| Crystal | Space group | expt. | Theory | Atomic volume [Å³ per atom] |
|---|---|---|---|---|
| BaSrCrO4 | P21/m | - | SevenNet-0 (machine-learned potential) | 17.6 |
| Sc3NiZn2 | Cmmm | - | MACE-MPA-0 (machine-learned potential) | 17.7 |
| V8Ga4B3C | R3m | - | r2SCAN | 12.2 |
| La2YCu3O6 | C2/m | - | SevenNet-0 (machine-learned potential) | 17.4 |
| Pd | R-3m | Pd (Fm-3m): volume = 14.71 Å³/atom (diffraction) | r2SCAN | 15.0 |
| Sr2SnI6 | C2/m | - | r2SCAN+D3(BJ) | 44.5 |
| Sn2Ge6Se6TeS | Imm2 | - | BEEF-vdW | 26.1 |
| Fr2Se3 | Cmc21 | - | r2SCAN+D3(BJ) | 39.5 |
| ZrSnS4 | P21/m | - | MACE-MPA-0+D3(BJ) (machine-learned potential) | 22.4 |
| In4Si | P-1 | - | r2SCAN | 25.2 |
| CdTe | Pnma | CdTe (F-43m): volume = 34.01 Å³/atom (diffraction) | SevenNet-0 (machine-learned potential) | 36.8 |
| Ta2Nb | P-3m1 | - | r2SCAN | 18.1 |